| Formula | Symmetry | Case | Functional | Remark | Calculated energy gap [eV] | measured |
|---|---|---|---|---|---|---|
| trigonal PbFeTeO6 | P312 | - | GGA-PBEsol | - | 0.0 | - |
| K2S5 | C2/m | - | HSE | - | 2.1 | - |
| monoclinic In2Ni3Pd2 | C2/m | - | GGA-PBEsol | - | 0.0 | - |
| TaNiPt | C2/m | at 6 GPa | GGA-PBEsol | - | 0.0 | - |
| orthorhombic SnCa2O4 | Pbam | biaxially strained by +1% in the (100) plane | PBEsol+D3(BJ) | - | 2.7 | unstrained SnCa2O4 (Pbam): band gap 5.05 eV |
| monoclinic Zr2HfS3Se3 | Cm | biaxially strained by +1.6% in the (001) plane | HSE06+D3(BJ) | - | 1.5 | - |
| C7H9N | Fdd2 | at 1 GPa | PBEsol+D3 | - | 3.7 | - |
| trigonal Ni7Ir5 | P3m1 | - | HSE | - | 0.0 | - |
| tetragonal Cu3PSe4 | I-42m | - | vdW-DF3-opt1 | - | 0.0 | Cu3PSe4 (Pmn21): band gap 1.35 eV (optical band gap) |
| CuGe2SSe2 | Imm2 | - | GGA-PBEsol | - | 0.0 | - |
| orthorhombic InAgCoSb | Pmn21 | with the lattice vectors of CoNiInSb | GGA-PBEsol | - | 0.0 | - |
| tetragonal Co2NiTi | P4/mmm | external pressure of 5 GPa | SCAN | doubtful | 0.0 | - |